First-principles data

Compound, Space group, Case, Method, Remark, Highest zone-center phonon [cm-1], measured
ZrPtGe, F-43m, -, DFT (r2SCAN), without LO-TO splitting, 212, -
YLuSe₂F₂, "R3̄m, No. 166", -, DFT (PBE), without LO-TO splitting, 414, -
WCoGe (tungsten cobalt germanide), "P6̄2m, No. 189", -, SevenNet-0 (machine-learned potential), without LO-TO splitting, 268, -
BiAlO₃ (bismuth aluminum oxide), "P3m1, No. 156", -, PBE+D3(BJ), without LO-TO splitting, 731, -
SiSSe, P3m1, on the lattice of GeSSe, PBE+D3(BJ), without LO-TO splitting, 475, -
TaSe₂ (tantalum(IV) selenide), "P6₃/mmc, No. 194", -, PBE+D3(BJ), without LO-TO splitting, 264, -
ZrHfO4, P21/c, -2.25% uniaxial strain along [001], DFT (PBEsol), without LO-TO splitting, 784, -
KCuCl2, P4/mmm, -, DFT (PBE), without LO-TO splitting, 265, -
CdBrI, -, "isolated sheet, +1.6% equibiaxial in-plane strain", PET-OMat-S (machine-learned potential), without LO-TO splitting, 146, -
In-Mg-Pb compound In₂MgPb, "P6₃/mmc, No. 194", -, MACE-MPA-0 (machine-learned potential), without LO-TO splitting, 183, -
Al₄P₂BiSb, "Pmm2, No. 25", uniaxial [010] strain of -2.4%, MACE-MPA-0 (machine-learned potential), without LO-TO splitting, 375, -
SrHgPBr, "Pmm2, No. 25", "+2% uniaxial deformation along [010], cell otherwise fixed", PBE+D3(BJ), without LO-TO splitting, 331, -
GeHfO₄, "P4̄2₁m, No. 113", -, DFT (PBEsol), without LO-TO splitting, 812, -
WSSe, -, sheet, DFT (LDA), without LO-TO splitting, 421, -
ordered MoSe₀.₅S₁.₅, -, "isolated sheet, +0.8% equibiaxial in-plane strain", GFN1-xTB (tight binding), without LO-TO splitting, 390, -
Ta₂MoSi₆ (tantalum molybdenum silicide), "Immm, No. 71", -, PET-OMat-S (machine-learned potential), without LO-TO splitting, 378, -
ordered Al₀.₅Ga₀.₅Sb, "P3m1, No. 156", -, PET-OMAD-S (machine-learned potential), without LO-TO splitting, 310, -
InTe, R3m, -, PBE+D3(BJ), without LO-TO splitting, 201, -
CaCdBr₄ (calcium cadmium bromide), "P2/m, No. 10", uniaxial [001] strain of -1.5%, PBE+D3(BJ), without LO-TO splitting, 223, -
CaSO₄ (anhydrous calcium sulfate), "F4̄3m, No. 216", uniaxial [111] strain of -1%, DFT (r2SCAN), without LO-TO splitting, 1128, unstrained CaSO4 (Cmcm): highest zone-centre phonon = 1160 cm⁻¹ (Raman)
SrPbS₃ (strontium lead sulfide), "R3m, No. 160", -, PET-MAD-S 1.6 (machine-learned potential), without LO-TO splitting, 221, -
vacancy-ordered double perovskite caesium hexachlorogermanate, -, -, DFT (PBE), without LO-TO splitting, 282, -
Hf₄Al₂CO, "P3̄m1, No. 164", -, MACE-MPA-0 (machine-learned potential), without LO-TO splitting, 473, -
CsCl-type ZrZn, -, -, optB88-vdW, without LO-TO splitting, 167, -
ordered Ta₀.₅Nb₀.₅N, "P6̄m2, No. 187", -, PET-OMat-S (machine-learned potential), without LO-TO splitting, 621, -
Mn-Fe-Ni compound MnFe₂Ni₂, "P4/mmm, No. 123", -, MEAM (force field), without LO-TO splitting, 265, -
Ni-Fe-Co compound Ni₂FeCo, "Pmm2, No. 25", -, PET-OMat-S (machine-learned potential), without LO-TO splitting, 281, -
Cd2AsCl, R-3m, -, MACE-MPA-0 (machine-learned potential), without LO-TO splitting, 144, -
Sr-Mg compound SrMg, "Pm3̄m, No. 221", 4 GPa, PET-MAD-S 1.6 (machine-learned potential), without LO-TO splitting, 208, -
BN (boron nitride), "Fmm2, No. 42", (010) in-plane biaxial strain of +4.5%, DFT (LDA), without LO-TO splitting, 1176, "unstrained BN (hexagonal, AA' stacking, P63/mmc): highest zone-centre phonon = 1367 cm⁻¹ (infrared spectroscopy)"
YSc₄N₅ (yttrium scandium nitride), "I4/m, No. 87", -, DFT (PBEsol), without LO-TO splitting, 567, -
half-Heusler LuNiSb, -, "+3.6% (111) biaxial strain, out-of-plane dimension fixed", MACE-MPA-0 (machine-learned potential), without LO-TO splitting, 167, -